Simulation summary

formula  space group  case  theory  remark  result  experiment
AlB2-type HfB2  P6/mmm, hexagonal  neutral B vacancy, 24-atom cell  DFT-r2SCAN  -  density of states within about 0.4 eV of the Fermi level 0.224 states/eV per atom  -
TaMoS2Se2  P-6m2  -  rev-vdW-DF2  -  density of states within about 0.4 eV of the Fermi level 0.468 states/eV per atom  -
monoclinic Al4 Fe2 Li1 Ni4 Zn1  Pm, monoclinic  -  DFT-PBE  -  density of states within about 0.4 eV of the Fermi level 0.632 states/eV per atom; spin polarisation near the Fermi level -17.75 %; largest spin moment on one atom 1.332 μB; energy of mixing from FeNi2ZnAl2 and FeNi2LiAl2 in the Pm structure 2.609 meV/atom  -
monoclinic Br5 Cl1 Hf1 Zr1  Cm, monoclinic  -  DFT (LDA)  -  density of states within about 0.4 eV of the Fermi level 0.325 states/eV per atom  -
alpha-Na2IrO3  -  -  DFT-PBE  -  density of states within about 0.4 eV of the Fermi level 0.471 states/eV per atom; spin polarisation near the Fermi level -42.51 %; largest spin moment on one atom 0.608 μB  ordered moment = 0.22 μB (single crystal, for Ir, single-crystal neutron diffraction)
monoclinic Al7 Co2 Cu2 Ru4  Cm, monoclinic  Mo on the Ru site (next to 7 Al, 2 Co, 2 Cu and 3 Ru), 25% Mo  DFT-PBEsol  -  density of states within about 0.4 eV of the Fermi level 0.646 states/eV per atom; spin polarisation near the Fermi level -25.01 %; net spin moment of the cell 2.272 μB; largest spin moment on one atom 1.240 μB  -
trigonal As3 B1 Ga1 In1  P3m1, trigonal  neutral In-on-Ga antisite defect, 24-atom cell  DFT-r2SCAN  -  density of states within about 0.4 eV of the Fermi level 0.042 states/eV per atom  -
Si2CGe  Cm  under +2% of biaxial strain in the (10-10) plane (on the ordered crystal's own axes)  GFN1-xTB (tight binding)  -  density of states within about 0.4 eV of the Fermi level 0.110 states/eV per atom  -
rhombohedral Al1 Cu1  R-3m, rhombohedral  Fe on the Al site, 1 in 16  DFT-PBE  -  density of states within about 0.4 eV of the Fermi level 0.380 states/eV per atom; spin polarisation near the Fermi level -13.70 %; net spin moment of the cell 1.931 μB; largest spin moment on one atom 1.997 μB  -
monoclinic Pt3 Si4 Ti1  Pm, monoclinic  Ga on the Si site (site 2 of 4), 1 in 16  r2SCAN+SOC  -  density of states within about 0.4 eV of the Fermi level 0.430 states/eV per atom  -
tetragonal As2 Ba1 O1 Ti2  P4/mmm, tetragonal  La on the Ba site, 1 in 4  DFT-PBEsol  -  density of states within about 0.4 eV of the Fermi level 0.635 states/eV per atom  -
A15 Nb3Al  Pm-3n, cubic  Zr on the Nb site, 16.7% Zr  DFT-r2SCAN  doubtful: the average over energy may be far from the value at the Fermi level itself, and can even change the other way  density of states within about 0.4 eV of the Fermi level 1.207 states/eV per atom  -
Au5Sn  R32  In substituting for Sn, 1 in 4  TPSS  -  density of states within about 0.4 eV of the Fermi level 0.292 states/eV per atom  -
Fe2P-type Pd2Si  -  -  WC  -  density of states within about 0.4 eV of the Fermi level 0.218 states/eV per atom  -
hexagonal Mo1 Pt1 Te4  P-6m2, hexagonal  neutral Pt-on-Te antisite defect (next to 3 Mo), 24-atom cell  rev-vdW-DF2  -  density of states within about 0.4 eV of the Fermi level 0.549 states/eV per atom  -
tetragonal C2 Ta1 Ti1  P4/mmm, tetragonal  neutral Ta vacancy, 32-atom cell  RPBE  -  density of states within about 0.4 eV of the Fermi level 0.268 states/eV per atom  -
rock-salt TiN  Fm-3m  Nb substituting for Ti, 6.25% Nb  DFT (LDA)  -  density of states within about 0.4 eV of the Fermi level 0.405 states/eV per atom  -
VGe3  Pm-3n  Hf substituting for V, 12.5% Hf  DFT-PBE  -  density of states within about 0.4 eV of the Fermi level 0.656 states/eV per atom; spin polarisation near the Fermi level -8.64 %; net spin moment of the cell 12.15 μB; largest spin moment on one atom 1.557 μB  -
β1-PdZn  -  -  SCAN  -  density of states within about 0.4 eV of the Fermi level 0.219 states/eV per atom  -
C15 LaIr2  -  -  DFT-PBEsol  doubtful: the average over energy may be far from the value at the Fermi level itself, and can even change the other way  density of states within about 0.4 eV of the Fermi level 0.681 states/eV per atom  -
Si3C  Imm2  B substituting for Si (site 1 of 3), 1.85% B  GFN1-xTB (tight binding)  -  density of states within about 0.4 eV of the Fermi level 0.139 states/eV per atom  -
rhombohedral C3 Hf3 N1 Zr1  R3m, rhombohedral  Cl on the C site (site 3 of 3), 1 in 12  AM05  -  density of states within about 0.4 eV of the Fermi level 0.232 states/eV per atom  -
TiNbAl6  Cmmm  -  DFT-r2SCAN  -  density of states within about 0.4 eV of the Fermi level 0.302 states/eV per atom  -
tetragonal B1 Ni2  I4/mcm, tetragonal  S on the B site, 25% S  DFT (LDA)  -  density of states within about 0.4 eV of the Fermi level 0.454 states/eV per atom  -